DFT results

When bixbyite In₂O₃ is calculated with HSE06+D3, the unit-cell parameter a is 10.071 Å. Experimentally, it has a = 10.14 Å (cubic).

We ran vdW-DF2 on Ti₂InC MAX phase (remark: the same as without the splitting, since it is a metal in vdW-DF2) and found that its highest zone-center phonon frequency with LO-TO splitting is 567 1/cm.

We ran PBE0 on iridarsenite (IrAs₂) (P2₁/c) and found that its unit-cell parameter a is 6.054 Å, its lattice parameter b is 6.072 Å, its length of lattice vector c is 6.160 Å and its beta is 113.11 deg. In experiments on IrAs2 (P21/c), a = 6.055, b = 6.072, c = 6.159 Å (powder, on the paper's own axes).

We ran r²SCAN+rVV10 on monoclinic Bi₄O₃(BO₃)₂ (P2₁/c) and found that its calculated E_g^dir is 3.23 eV. In experiments on Bi4O3(BO3)2 (P21/c), the band gap is 3.02 eV.

When orthorhombic CsCdAuS₂ (Cmme) is calculated with r²SCAN, corrected for spin-orbit coupling, the E_f is -0.9 eV/atom.

When cubic Cu₁₂Sb₄S₁₃ (I-43m) is calculated with r²SCANh, the net magnetic moment μ is 0.1 μ_B/atom.

When L12 FeNi₃ (Pm-3m) is calculated with DFT-HSE06, the unit-cell parameter a is 3.557 Å. Experimentally, it has a = 3.545 Å (diffraction).

We ran BLYP on NdIr2 (Fd-3m) and found that its unit-cell parameter a is 7.823 Å. When it is measured, a = 7.605 Å (diffraction).

When MgGa2S4 (C2/c) is calculated with DFT (LDA), the atomic volume is 20 A^3/atom. Experimentally, it has a volume of 20.81 Å³/atom (diffraction).

When dolerophanite (Cu₂O(SO₄)) is calculated with DFT-r2SCAN, the Cu spin moment is 0.65 Bohr magnetons. As measured, Cu2O(SO4) (C2/m) has an ordered moment of 0.86 μB (monoclinic dolerophanite, for Cu, 1.5 K, neutron powder diffraction).

We ran optB88-vdW on monoclinic WO₂ and found that its unit-cell parameter a is 5.602 Å, its lattice parameter b is 4.932 Å, its length of lattice vector c is 5.701 Å and its beta is 120.58 deg. Experiment gives it a = 5.557, b = 4.899 Å (single crystal, 104 K, synchrotron single-crystal X-ray diffraction, on the paper's own axes).

We ran DFT-r2SCAN on Sb2O3 (Fd-3m) and found that its E_f is -1.4 eV/atom. Measurements on it find a formation enthalpy of -708.8 kJ/mol (cubic, 298 K).

We ran PET-MAD (a learned potential that was trained on r²SCAN), at its own relaxed structure and not DFT's on NaCl-type LaS and found that its atomic volume is 26 A^3/atom. In experiments on LaS (Fm-3m), the volume is 24.24 Å³/atom (diffraction).

When monoclinic AuTeI (P2₁/c) is calculated with rev-vdW-DF2, the calculated band gap is 0.8 eV. Experimentally, it has an optical gap of 0.9 eV (approximate value, spectral reflectance).

When cubic EuTiO₃ is calculated with vdW-DF-cx, the Eu spin moment is 6.60 Bohr magnetons.

We ran DFT-r2SCAN on H3PO4 (P21/c) and found that its E_f is -1.6 eV/atom. Experiment gives it a formation enthalpy of -1281 kJ/mol (298 K).

When monoclinic InTaO₄ is calculated with vdW-DF3-opt2, the calculated E_g^dir is 3.79 eV.

We ran revPBE+D3 on orthorhombic EuMnO₃ and found that its net magnetic moment μ is 0.6 μ_B/atom.

When hexagonal GdRu₂ (P6₃/mmc) is calculated with DFT-PBE, the unit-cell parameter a is 5.273 Å and the length of lattice vector c is 9.012 Å. In experiments on GdRu2 (P63/mmc), a = 5.271, c = 8.904 Å (MgZn2 type).

When rhombohedral LiCa₃OsO₆ (R-3c) is calculated with r²SCAN+rVV10, the calculated band gap is 1.4 eV.

We ran vdW-DF-cx on cubic Cd₄As₂I₃ (Pa-3) and found that its unit-cell parameter a is 12.971 Å. In the lab, it shows a = 12.993 Å (single crystal, X-ray diffraction).

When GdPt2 (Fd-3m) is calculated with revPBE, the atomic volume is 20 A^3/atom. As measured, GdPt2 (Fd-3m) has a volume of 18.54 Å³/atom (diffraction).

When chalcopyrite ZnSnAs2 (I-42d) is calculated with MS2, the elastic stiffness coefficient c33 is 91.9 GPa, the elastic stiffness coefficient c44 is 44.4 GPa and the elastic stiffness coefficient c66 is 44.7 GPa.

When zero-dimensional perovskite Cs4PbBr6 (R-3c) is calculated with revPBE+D3, the highest zone-center phonon frequency with LO-TO splitting is 124 1/cm.